Calculated properties

MgZr₃ (space group I4/mmm, no. 139), (001) plane strained biaxially by +0.75% by DFT (r2SCAN) => volume 22.7 Å³/atom
marcasite FeS₂, P = 8 GPa by DFT (LDA) => volume 12.2 Å³/atom [expt.: FeS2 (Pnnm) at ambient pressure: volume 13.61 Å³/atom (diffraction)]
InAl₂As₃ (space group I4̄m2, no. 119) by DFT-PBEsol => volume 24.5 Å³/atom
Sc₄IrZn₃ (space group P4/mmm, no. 123) by BEEF-vdW => volume 18.3 Å³/atom
CuTiF6 (space group Fm-3m) by DFT-PBEsol => volume 14.3 Å³/atom
GaAlO₃ (space group R3m, no. 160), P = 1.5 GPa by PET-MAD-S 1.6+D3(BJ) (machine-learned potential) => volume 9.6 Å³/atom
Sc₂NbZn (space group P4/mmm, no. 123), (100) plane strained biaxially by -3.6% by PET-OMat-S (machine-learned potential) => volume 19.0 Å³/atom
CuPdSn₈ (space group C222, no. 21) by HISS => volume 23.7 Å³/atom